formula & symmetry & theory & remark & result & expt. \\
\hline
Na6Pb3P4S16 & R3m & DFT (r2SCAN) & - & electron effective mass in the ab plane 2.6 mₑ; me*[001] 0.99 mₑ & - \\
Cs2MnTe2 & Ibam & r2SCAN+rVV10 & - & absolute value of eQV_zz/h at the manganese nucleus 9.01 MHz; highest pure quadrupole resonance frequency of manganese 2.51 MHz; electric field gradient (EFG) Vzz at tellurium nuclei -9.61 ×10²¹ V/m²; asymmetry parameter of the electric field gradient at Te 0.12 & - \\
C13H14Cl2N2Pb & P2_1/m & r2SCAN+rVV10 & - & m* of holes at 4° from the a-axis 2.4 mₑ; b-axis hole effective mass 9.1 mₑ; m* of holes at 4° from the normal to (001) 15 mₑ & - \\
C3H12NNaO8P2 & P-1 & r2SCAN+rVV10 & - & CBM effective mass 1.40 mₑ & - \\
Cs2CdF5 & P4/mmm & DFT (r2SCAN) & - & L* value 47; colour parameter a* 8; b* -47; colour coordinate C* (CIELAB) 48 & - \\
Cs3Rb3VI8 & R-3m & r2SCAN+U+rVV10 & - & μ0M 0.044 T & - \\
Eu3PaO6 & R-3 & DFT (r2SCAN) & - & magnetic moment on the europium atom 6.43 μB & - \\
BiCuW2O8 & P-1 & r2SCAN shifted to the HSE06 gap with spin–orbit coupling & - & calculated offset of the absorption onset above the band gap 0.10 eV; absorption threshold for vertical transitions at α = 10 μm⁻¹ 2.47 eV; 589 nm absorption coefficient due to k-conserving transitions 1.7 per μm; ideal solar cell efficiency η (thickness L = 0.5 μm, direct absorption) 21.0 % & - \\
CaLaPt8Ga2 & P6/mmm & DFT (r2SCAN) & - & ratio of absorption cross-section to particle volume for a small sphere suspended in water at wavelengths of 400 to 700 nm 15 μm²/μm³; ratio of absorption cross-section to particle volume for a small sphere suspended in water at wavelengths of 700 to 1350 nm 3.3 μm²/μm³ & - \\
Rb2LiAlH6 & P-3m1 & r2SCAN shifted to the HSE06 gap & - & absorption threshold for vertical transitions at α = 1 μm⁻¹ 5.07 eV; calculated offset of the absorption onset above the band gap 1.53 eV; absorption threshold for vertical transitions at α = 10 μm⁻¹ 5.65 eV; 589 nm absorption coefficient due to k-conserving transitions 0.00 per μm; ideal solar cell efficiency η (thickness L = 0.5 μm, direct absorption) 0.0 % & - \\
Rb2Pd2NpSe4 & C2/m & r2SCAN+rVV10 & - & shortest Pd–Se distance 2.48 angstrom; shortest Np–Se distance 2.84 angstrom; shortest Rb–Se distance 3.45 angstrom & - \\
CoNiPd2As2 & Ibam & DFT (r2SCAN) & - & C44 20.1 GPa; C55 44.3 GPa; C66 23.1 GPa & - \\
CaLa4Sb5 & Immm & r2SCAN+rVV10 & - & shortest La–Sb distance 3.23 angstrom; shortest Ca–Sb distance 3.25 angstrom & - \\
CaYPdCu & Amm2 & DFT (r2SCAN) & - & real part of the relative permittivity at 633 nm -5.8; absorptive part ε2 of the complex permittivity for 633 nm light 13 & - \\
Sc6C2AsS3 & C2/m & DFT (r2SCAN) & metallic, and in good metals electrons carry most of the heat & bulk-to-shear modulus ratio 1.38; speed of longitudinal sound waves 7.60 km s⁻¹; transverse wave speed cT 4.61 km s⁻¹; mean sound velocity vm 5.10 km s⁻¹; Debye temperature 595 K; κph,min 1.4 W/(m·K) & - \\
Na3CmV2O8 & P2_1/c & DFT (r2SCAN) & - & volume per atom 14.0 Å^3/atom & - \\
Ni7Pd3 & C2/m & DFT (r2SCAN) & - & number of electrons in occupied 3d states per Ni atom 8.8; nickel 3d band centre (filled states only, Fermi level at zero) -2.16 eV; number of electrons in occupied 4d states per Pd atom 9.3; palladium 4d band centre (filled states only, Fermi level at zero) -3.63 eV & - \\
UIr2Zn20 & Fd-3m & DFT (r2SCAN) & - & density of states at the Fermi level with spin-orbit coupling 0.26 per eV per atom & - \\
ZrCu2Zn9 & P6/mmm & DFT (r2SCAN) & - & real part of the relative permittivity at 633 nm -2.5; absorptive part ε2 of the complex permittivity for 633 nm light 37 & - \\
BaAg2SnGe & I4mm & DFT (r2SCAN) & - & density of states at the Fermi level with spin-orbit coupling 0.35 per eV per atom & - \\
double perovskite Ca2FeReO6 & - & r2SCAN+U & - & shear modulus G 66.9 GPa; modulus of elasticity in tension 174 GPa; Poisson's ratio σ 0.30; ρ_calc 5.96 g/cm^3; bulk modulus (K) 146 GPa; A^U 0.25 & bulk modulus 189 GPa (powder, 295 K, synchrotron XRD in a diamond anvil cell to about 30 GPa) \\
ScZr2NiCu2In3 & Amm2 & DFT (r2SCAN) & - & magnetization M 0.04 μ_B/atom & - \\
HfNb4S8 & P6_3/mmc & DFT (r2SCAN) & - & mean net atomic charge of Hf from Bader analysis 2.18 e; mean net atomic charge of Nb from Bader analysis 1.50 e; mean net atomic charge of S from Bader analysis -1.02 e & - \\
Ra2AmWO6 & Fm-3m & r2SCAN+U & - & mean net atomic charge of Ra from Bader analysis 1.61 e; mean net atomic charge of Am from Bader analysis 1.84 e; mean net atomic charge of W from Bader analysis 2.97 e; mean net atomic charge of O from Bader analysis -1.34 e & - \\
SrCr3Ti4O12 & Im-3 & r2SCAN+U & - & electron density-of-states effective mass 1.1 mₑ; effective density of states in the conduction band at 300 K 3e+19 cm⁻³; E(next same-spin CB) − E(lowest CB) 0.06 eV; effective hole mass 6.3 mₑ; hole density-of-states effective mass 11 mₑ; NV (300 K) 9.4e+20 cm⁻³ & - \\
C19H17ClO & P2_1 & r2SCAN+rVV10 & - & volume per atom 9.7 Å^3/atom & - \\
Ba3Gd(BO3)3 & R-3 & DFT (r2SCAN) & - & number of electrons in occupied 5p states per Ba atom 5.9; centre of gravity of the occupied Ba 5p states with respect to the top of the valence band -10.62 eV; number of electrons in occupied 5d states per Gd atom 1.2; centre of gravity of the occupied Gd 5d states with respect to the top of the valence band -3.26 eV; number of electrons in occupied 4f states per Gd atom 7.1; centre of gravity of the occupied Gd 4f states with respect to the top of the valence band -2.42 eV & - \\
Cs3SbSe3 & P2_13 & r2SCAN+rVV10 & - & ΔE_hull 0.0 meV atom⁻¹; cohesive energy per atom 3.05 eV/atom; ρ_calc 4.29 g/cm^3; formation energy per atom including spin-orbit coupling -1.159 eV/atom & - \\
Ba2MgNpO6 & Fm-3m & r2SCAN+U & - & mean Bader atomic volume of barium 22.4 Å³; mean Bader atomic volume of magnesium 4.7 Å³; mean Bader atomic volume of neptunium 13.3 Å³; mean Bader atomic volume of oxygen 13.8 Å³ & - \\
Hf4GaC2Bi & P-6m2 & DFT (r2SCAN) & - & carbon 2p band centre (filled states only, Fermi level at zero) -3.87 eV; number of electrons in occupied 6s states per Bi atom 1.7; bismuth 6s band centre (filled states only, Fermi level at zero) -11.97 eV; number of electrons in occupied 6p states per Bi atom 3.4; bismuth 6p band centre (filled states only, Fermi level at zero) -4.02 eV & - \\
ErZnIn & P6_3/mmc & DFT (r2SCAN) & - & mean net atomic charge of Er from Bader analysis 1.46 e; mean net atomic charge of Zn from Bader analysis -0.54 e; mean net atomic charge of In from Bader analysis -0.91 e & - \\
U2Cu2As3O & P4/nmm & DFT (r2SCAN) & - & shortest U–O distance 2.35 angstrom; shortest Cu–As distance 2.45 angstrom; distance between nearest arsenic atoms 2.77 angstrom; shortest U–As distance 2.97 angstrom & - \\